{"compound": "BiScO3", "space_group": "Cm", "method": "GGA-PBEsol", "atomic volume [Å³/atom]": 13.8, "measured": "BiScO3 (C2): volume = 13.73 Å³/atom (diffraction)"}
{"compound": "Sn2PbCaSe6", "space_group": "P4/mmm", "method": "LDA", "atomic volume [Å³/atom]": 28.5}
{"compound": "RbH8InN4", "space_group": "P4/n", "method": "SevenNet-l3i5+D3(BJ) (machine-learned potential)", "atomic volume [Å³/atom]": 11.1}
{"compound": "TaMoS4", "space_group": "P-6m2", "method": "LDA", "atomic volume [Å³/atom]": 17.5}
{"compound": "titanium monosilicide", "space_group": "Cmmm", "system": "-4.5% biaxial strain in the (001) plane", "method": "GGA-PBEsol", "atomic volume [Å³/atom]": 13.4}
{"compound": "gallium(III) phosphide", "space_group": "P6_3/mmc", "method": "GFN1-xTB (tight binding)", "atomic volume [Å³/atom]": 18.9, "measured": "GaP (F-43m): volume = 20.24 Å³/atom (diffraction)"}
{"compound": "NbTaN2", "space_group": "P-6m2", "method": "GGA-PBEsol", "atomic volume [Å³/atom]": 10.7}
{"compound": "ZrBa2Te4", "space_group": "I4/mmm", "method": "PET-OMat-S (machine-learned potential)", "atomic volume [Å³/atom]": 39.5}